Simulation summary

With HSE06+D3(BJ), we obtain for CCl3F in Pnma a calculated bandgap energy of 6.48 eV. With PBE0, we obtain for Cs3KF4 in R3m a calculated bandgap energy of 7.71 eV. Calculations on LaCdIn2Al4 in P4/mmm (uniaxial strain ∥ [110]: +1.5%) with mBEEF yield a calculated bandgap energy of 0.00 eV. With HSE06+D3(BJ), we obtain for C2H8IN in C2/m (1.5 GPa) a calculated bandgap energy of 5.86 eV. Calculations on BaRhCoSn2 in P4/nmm (at the lattice parameters of BaRhIrSn2) with r²SCAN yield a calculated bandgap energy of 0.00 eV. Measurements on NbAs2 (C2/m) find a band gap of 0 eV (a metal, no gap). With r²SCAN, we obtain for NbAs2 (niobium diarsenide) in C2/m a calculated bandgap energy of 0.00 eV. As measured, unstrained Mo3Te4 (hR15, R-3) has a band gap of 0 eV (a metal, no gap). With GGA-PBEsol, we obtain for Mo3Te4 in R-3 (-1% uniaxial strain along [0001]) a calculated bandgap energy of 0.00 eV. Calculations on Pt5Cu in P-62m (+1.8% shear strain between [0001] and [1-100]) with HSE yield a calculated bandgap energy of 0.00 eV. Calculations on CdVF6 in Fm-3m (collinear AFM, moments changing sign from one (111) plane to the next) with GGA-PBEsol yield a calculated bandgap energy of 0.00 eV. With r²SCAN, we obtain for Cd2Fe2Ge2N in C2/m a calculated bandgap energy of 0.00 eV. With r²SCAN, we obtain for Zr2V4Mo2Si3Ge in C2 a calculated bandgap energy of 0.00 eV. Calculations on TiTaNbN3 in P3m1 with TPSS yield a calculated bandgap energy of 0.00 eV. When Ar (Fm-3m) is measured, the band gap is 14.15 eV (fcc). Calculations on face-centered cubic argon with HSE03 yield a calculated bandgap energy of 9.88 eV. With HSE06@PBE, we obtain for In3Ga3P5As in P3m1 a calculated bandgap energy of 1.33 eV. With HISS+SOC, we obtain for Ti4MnCo in Cmmm a calculated bandgap energy of 0.00 eV. Calculations on Sc2NiIn8 in P4/mmm with HSE yield a calculated bandgap energy of 0.00 eV. Calculations on Sr2InBi5 in Cmmm (+4.5% shear, axes [100] and [010]) with HSE yield a calculated bandgap energy of 0.00 eV. With B1WC, we obtain for MgCd6Te7 in R3m a calculated bandgap energy of 1.57 eV. With BLYP, we obtain for Ir5Co in Amm2 (magnetic moments in a 90° spiral) a calculated bandgap energy of 0.00 eV. Calculations on InAlWO6 in P-31c (-2.4% (11-20) biaxial strain) with HSE yield a calculated bandgap energy of 4.08 eV. Calculations on NaNbSe2 in P-6m2 (at the lattice parameters of NaNbS2) with MGGAC yield a calculated bandgap energy of 0.83 eV. Experimentally, ScNbO4 (P2/c) has an optical gap of 4.8 eV (from a fit with excitons, not a Tauc plot, at room temperature, by diffuse reflectance, on a powder). Calculations on ScNbO4 (scandium niobate) in I4_1/a with r²SCAN yield a calculated bandgap energy of 3.82 eV. With r2SCAN+D3(BJ), we obtain for BiAs7O12 in P1 a calculated bandgap energy of 3.08 eV. Calculations on TaNb2MoS8 in Pmm2 (1.5 GPa) with HSE06+D3(BJ) yield a calculated bandgap energy of 0.00 eV. With HSE, we obtain for Zr2IrRh3 in R-3m a calculated bandgap energy of 0.00 eV. In the lab, MoSe2 (3-layer polytype, R3m) shows an optical gap of 1.51 eV (nanostructure, 2 layers, photoluminescence). With HSE06+D3, we obtain for 3R-molybdenum diselenide (uniaxial strain ∥ [0001]: +1%) a calculated bandgap energy of 1.53 eV. Calculations on Pb4CdS2Se3 in R3m with GW (G0W0 from r2SCAN) yield a calculated bandgap energy of 0.85 eV. Experiment gives S (Fddd) a band gap of 2.6 eV (300 K). With r²SCAN, we obtain for S (sulfur) in Pm-3m a calculated bandgap energy of 0.00 eV. With PBEsol+DMFT, we obtain for Mo6Co7 in R-3m (at 4.5 GPa) a calculated bandgap energy of 0.00 eV. Calculations on YAuSTe in R-3m with HSE yield a calculated bandgap energy of 0.59 eV. Calculations on Na2PbI4 in Imma with HSE yield a calculated bandgap energy of 2.04 eV. With B3PW91, we obtain for InGaAl4As4P2 in Cm (at the lattice parameters of InGaAl4Sb4P2) a calculated bandgap energy of 1.31 eV.